Simulation summary

| Compound | Space group | System | Method | Remark | Result | measured |
|---|---|---|---|---|---|---|
| RhSeSO₈ | Cm | - | rev-vdW-DF2 | - | net spin moment 0.09 μB per atom | - |
| Au₂ClF₃ | C2 | +5.4% [001]/[010] shear strain | HSE06+D3(BJ) | - | calculated bandgap energy 0.56 eV | - |
| Hf₄WMn₅ | P4/mmm | - | DFT (LDA) | - | net spin moment 0.00 μB per atom | - |
| CoNi2Zn | P4/mmm | - | WC | - | net spin moment 0.62 μB per atom | - |
| CrFeIr₂ | Pmmm | - | DFT-PBEsol | without LO-TO splitting | top zone-centre optical mode 271 cm^-1 | - |
| MgHCl | P6₃/mmc | (112̄0) biaxial strain, ε = +2.25% | GLLB-SC | - | conduction-band effective mass 0.49 m₀ | - |
| antipolar orthorhombic HfO₂ | - | +3% [001]/[010] shear strain | AK13 | - | conduction-band effective mass 1.51 m₀ | - |
| LiNdSe₂ | R3̄m | - | DFT (r2SCAN) | - | Debye temperature derived from elastic moduli 220.9 K | - |
| SnS₂ | R3̄m | -1.2% [11̄00] uniaxial strain | HSE06+D3 | - | calculated bandgap energy 2.12 eV | SnS2 (P-3m1): band gap = 2.21 eV (single crystal, grown by chemical vapor transport) |
| TaNbWMo | P4/nmm | - | TM | - | calculated bandgap energy 0.00 eV | - |
| SnGeO₃ | Cmcm | - | AM05 | - | conduction-band effective mass 0.44 m₀ | - |
| ordered Zr₀.₇₅Ti₀.₂₅O₂ | P4̄3m | - | DFT (r2SCAN) | doubtful | conduction-band effective mass 2.79 m₀ | - |
| Mg2LaBiO6 | R3 | R3 order with 25% unlike pairs | MACE-MPA-0 (machine-learned potential) | - | ΔE relative to the R3 ordered structure (100% unlike pairs) 48.69 meV per atom | - |
| C₂₀H₁₈ | C2 | - | HSE06+D3 | - | cell volume per atom 8.9 Å³/atom | volume = 9.16 Å³/atom (130 K, diffraction) |
| WMo2 | P-1 | - | DFT-PBEsol | - | cell volume per atom 15.5 Å³/atom | - |
| CdHg₃Zn₃Te₇ | R3m | (0001) biaxial strain, ε = +1.2% | Stillinger-Weber (force field) | - | cell volume per atom 31.7 Å³/atom | - |
| C₅FeSe₅ | C2/c | - | rVV10 | - | calculated smallest direct gap 1.543 eV | - |
| 1:2 ordered perovskite Ba₃CoNb₂O₉ | - | - | v2-sregTM | - | net spin moment 0.20 μB per atom | saturation moment per atom = 0.14 μB (powder, in a saturating field, 0.64 K, high-field VSM) |
| Nb₃Ru | Pm3̄n | +1% [111] uniaxial strain | hybrid DFT (HSE06) | - | density of electronic states g(E) within roughly 0.2 eV on either side of the Fermi level 0.555 states/eV per atom; ΔE vs. the undeformed cell 0.721 meV per atom; axial stress under uniaxial loading (tensile positive) 1.413 GPa | - |
| MoPd4 | I4/m | +3% biaxial strain in the (001) plane | DFT (r2SCAN) | - | unit-cell edge length a 6.401 Å; lattice parameter c 3.704 Å; ρ 11.41 g/cc; mean nearest-neighbour distance 2.709 Å; min. Pd–1NN distance 2.709 Å; distance from Pd to its farthest first-shell neighbor 2.950 Å | - |
| Fe₆BSi₂ | P6̄2m | +3% biaxial (0001) strain at constant perpendicular cell length | DFT (r2SCAN) | - | density of electronic states g(E) within roughly 0.2 eV on either side of the Fermi level 0.454 states/eV per atom; spin polarization around the Fermi energy -62.93 %; highest spin moment of any atom 2.554 μ_B; ΔE vs. the undeformed cell 27.99 meV per atom; mean in-plane normal stress in the tension-positive convention 12.73 GPa | - |
| Au₃Cu₄Si | P4/mmm | at 3 gigapascals | DFT-PBEsol | - | calculated bandgap energy 0.00 eV | - |
| FeAu | Pm3̄m | - | WC | not the ground state; doubtful: it includes the strain energy of another functional's geometry | relative energy E_rel (reference: P4/mmm structure) 77.92 meV per atom | - |
| ordered SnSe₁.₂₅S₀.₇₅ | Pm | - | optB86b-vdW | doubtful: it includes the strain energy of another functional's geometry | enthalpy of formation -0.41 eV/atom | - |